We ran DFT-HSE06 on monoclinic Cs₂Te₅ [C2/m, #12] (lattice fixed to that of Rb₂Te₅) and found that its calculated bandgap energy is 1.0 eV.
We ran DD-r²SCANH on trigonal TlCdInI₆ [P312, #149] and found that its calculated bandgap energy is 3.0 eV.
We ran HSE12+SOC on α-PbO₂ (-0.5% [100] uniaxial strain) and found that its calculated bandgap energy is 0.8 eV. As measured, unstrained PbO2 (β, P42/mnm) has an optical gap of 1.7 eV.
When Ta5Fe [P4/mmm] (+2.4% biaxial strain in the (100) plane, other dimensions held) is calculated with DFT (LDA), the calculated bandgap energy is 0.0 eV.
We ran DFT-HSE06 on hexagonal HfPd₂ [P6/mmm, #191] and found that its calculated bandgap energy is 0.0 eV.
When rhombohedral CsRhSe₂ [R3m, #160] is calculated with GW (G0W0 from r²SCAN), the calculated bandgap energy is 1.5 eV.
We ran r²SCAN-L on cubic Ba₂NiSbO₆ [Fm3̄m, #225] and found that its calculated bandgap energy is 0.0 eV.
When trigonal Hg₅MgSe₂Te₄ [P3m1, #156] is calculated with DFT-r2SCAN, the calculated bandgap energy is 0.0 eV.
We ran HSE06+D3(BJ) on ZnAs2Te [R3m] and found that its calculated bandgap energy is 0.8 eV.
When ZnSbO2I [P21/m] is calculated with DFT (LDA), the calculated bandgap energy is 1.9 eV.
When hexagonal SrLiSi [P6₃/mmc, #194] is calculated with DFT-HSE06, the calculated bandgap energy is 0.0 eV.
When CdZn5Te6 [P-4m2] is calculated with GW (G0W0 from PBEsol), the calculated bandgap energy is 1.9 eV.
We ran PBEsol+D3(BJ) on trigonal BeZn₂Se₂Te [P3m1, #156] and found that its calculated bandgap energy is 1.3 eV.
When Ba3SrI4Br4 [Pm] is calculated with r²SCANh, the calculated bandgap energy is 4.6 eV.
We ran HSE06+D3(BJ) on trigonal BeS [P3̄m1, #164] and found that its calculated bandgap energy is 4.5 eV. As measured, BeS (F-43m) has a band gap of 5.5 eV.
When LaSbO4 [I41/a] is calculated with MS-B86bl, the calculated bandgap energy is 3.0 eV.
When tetragonal ordered Cd₀.₂₅Zn₀.₇₅O [P4̄m2, #115] (+1% [001] uniaxial strain) is calculated with DFT-HSE06, the calculated bandgap energy is 1.8 eV. In the lab, Cd0.25Zn0.75O (alloy, P63mc) shows a band gap of 2.46 eV (film, near-band-edge luminescence).
We ran DD-r²SCANH on trigonal GaAl₂N₃ [P3m1, #156] (+2% equibiaxial strain in (0001)) and found that its calculated bandgap energy is 4.8 eV. In experiments on GaAl2N3 (alloy, P63mc), the band gap is 4.87 eV (film, optical transmittance and reflectance).
We ran DFT-HSE06 on rhombohedral Li₂BaMg₂Ga₂ [R3̄m, #166] (lattice fixed to that of Li₂BaMg₂Si₂) and found that its calculated bandgap energy is 0.0 eV.
When LaYO4 [P1] is calculated with AM05, the calculated bandgap energy is 2.3 eV.
We ran DFT-HSE06 on hexagonal BN [P6̄m2, #187] and found that its calculated bandgap energy is 5.6 eV. Measurements on it find an optical gap of 6.04 eV (deep-UV cryogenic micro-photoluminescence of the exciton).
When tetragonal YTi₂Ga₄ [I4/mmm, #139] is calculated with DFT-HSE06, the calculated bandgap energy is 0.0 eV.
We ran r²SCAN+rVV10 on cubic ScAgCuCd [F4̄3m, #216] (lattice fixed to that of ScAgCuIn) and found that its calculated bandgap energy is 0.0 eV.
We ran DD-r²SCANH on monoclinic Li₂CdSiSe₃Te [Cm, #8] and found that its calculated bandgap energy is 2.8 eV.
When trigonal Ni₂CuIn₃ [P3̄m1, #164] is calculated with mBEEF, the calculated bandgap energy is 0.0 eV.
We ran HISS+SOC on MgCu2Zn [P4/mmm] and found that its calculated bandgap energy is 0.0 eV.
We ran optB88-vdW on tetragonal FeCo₂Al₄ [I4/mmm, #139] and found that its calculated bandgap energy is 0.0 eV.
We ran PBE0+SOC on monoclinic ZrTe₂S₆ [C2/m, #12] and found that its calculated bandgap energy is 1.9 eV.
When RbSrAs [P4/nmm] is calculated with rSCAN, the calculated bandgap energy is 1.2 eV.
When LuSc2Ga2N5 [R-3m] is calculated with DFT-r2SCAN, the calculated bandgap energy is 1.3 eV.
We ran optB88-vdW on TaNb3 [Cmcm] and found that its calculated bandgap energy is 0.0 eV.
When monoclinic ordered In₀.₇₅Ga₀.₂₅P₀.₂₅Sb₀.₇₅ [Pm, #6] is calculated with HSEsol, the calculated bandgap energy is 0.0 eV.